Formula & Symmetry & Case & Functional & Remark & Result & expt. \\
\hline
MgGeN$_{2}$ & P3m1, #156 & - & SCAN & - & calculated band gap E$_{g}$ 0.28 eV & MgGeN2 (Pna21): band gap 4.28 eV (film, optical transmittance) \\
Ti$_{4}$AlGeC$_{2}$ & P$\bar{6}$m2, #187 & - & DFT (PBE) & doubtful: it includes the strain energy of another functional's geometry & E$_{form}$ -0.80 eV atom⁻¹ & - \\
ordered Cd$_{0.25}$Zn$_{0.75}$Se & Cm, #8 & at 12 GPa & PBE+D3(BJ) & - & calculated band gap E$_{g}$ 1.38 eV & Cd0.25Zn0.75Se (alloy, F-43m): band gap 2.46 eV (film, 15 K, photoluminescence) \\
Ni3Pb2Si3P6 & I-43m & - & DFT (PBE) & - & largest on-site spin moment 0.220 μ_B & - \\
Al$_{4}$N$_{3}$P & Amm2, #38 & - & r2SCAN meta-GGA & without LO-TO splitting & highest-frequency Γ mode without LO–TO splitting 676 cm⁻¹ & - \\
HfSn2SiO8 & Pmmm & -2% biaxial strain in the (001) plane & SevenNet-0 (machine-learned potential) & - & atomic volume 11.1 Å^3/atom & - \\
BiSbTe$_{3}$ & - & 2D sheet, +0.75% uniaxial strain in its plane, at right angles to a shortest lattice vector & TPSS & - & electron affinity (EA) 4.32 eV & - \\
zirconium oxide (ZrO$_{2}$) & P4$_{2}$/nmc, #137 & - & GW (G0W0@PBE) & - & calculated band gap E$_{g}$ 5.50 eV & band gap 5.8 eV (tetragonal) \\
ordered Ga$_{0.75}$Al$_{0.25}$N & Cm, #8 & - & DFT-LDA & - & calculated band gap E$_{g}$ 2.45 eV & Ga0.75Al0.25N (alloy, amorphous): optical gap 4.1 eV (film, from transmission cutoff near 300 nm, UV-visible transmission) \\
intermetallic Co$_{5}$Mo$_{3}$ & R32, #155 & on the lattice of W5Mo3 & AM05 & - & net magnetic moment μ 0.45 Bohr magnetons per atom & - \\
ordered Si$_{2.5}$Ge$_{0.5}$N$_{4}$ & Pm, #6 & +3% biaxial strain in the (001) plane, other dimensions held & r2SCAN meta-GGA & doubtful & elastic strain energy 32.28 meV per atom & - \\
BaCu2O2 & I41/amd & - & DFT (PBE) & - & static dielectric constant 16.7 & - \\
intermetallic Fe$_{2}$CoNi & Pmma, #51 & - & DFT (PBEsol) & doubtful & unit cell dimension a 4.958 Å; length of lattice vector b 3.487 Å; length of lattice vector c 9.931 Å & - \\
YAlSc$_{8}$Ga$_{2}$N$_{12}$ & C2/m, #12 & - & DFT (PBEsol) & - & atomic volume 10.9 Å^3/atom & - \\
ordered Hf$_{0.5}$Zr$_{0.5}$S$_{2}$ & Cmmm, #65 & - & DFT (PBEsol) & - & atomic volume 22.3 Å^3/atom & - \\
GaPSe$_{4}$ & I$\bar{4}$, #82 & -3.6% biaxial strain in the (001) plane & HSE06@PBE & - & calculated lowest direct bandgap 2.794 eV & - \\
ordered AlAs$_{0.25}$Sb$_{0.75}$ & I$\bar{4}$2m, #121 & +1.2% biaxial strain in the (001) plane & SCAN & - & atomic volume 27.9 Å^3/atom & - \\
tin oxide (Sn$_{6}$O) & P$\bar{3}$1c, #163 & - & SevenNet-0 (machine-learned potential) & without LO-TO splitting & highest-frequency Γ mode without LO–TO splitting 183 cm⁻¹ & - \\
LuSiGeNbO$_{8}$ & I$\bar{4}$m2, #119 & - & r2SCAN meta-GGA & without LO-TO splitting & highest-frequency Γ mode without LO–TO splitting 1043 cm⁻¹ & - \\
intermetallic CoPt & Pm$\bar{3}$m, #221 & - & DFT (PBE) & - & density ρ 15.43 g/cm3; mean nearest-neighbor separation 2.609 Å; unit cell dimension a 3.012 Å; mean distance between the platinum site and the 8 closest atoms 2.609 Å & CoPt (P4/mmm): density 15.5 g/cm³ \\
HfSi$_{5}$Ge$_{6}$ & Cm, #8 & - & DFT (PBEsol) & - & E$_{form}$ 0.11 eV atom⁻¹ & - \\
Na4TiP2O9 & Cmme & +1% uniaxial strain along [001] & HSEsol & - & calculated band gap E$_{g}$ 4.51 eV & - \\
CuPt-ordered InGaP2 & R3m & -1.5% biaxial strain in the (0001) plane & DFT-LDA & - & atomic volume 21.8 Å^3/atom & - \\
intermetallic Ni$_{2}$WSn & Fm$\bar{3}$m, #225 & - & SevenNet-l3i5 (machine-learned potential) & without LO-TO splitting & highest-frequency Γ mode without LO–TO splitting 166 cm⁻¹ & - \\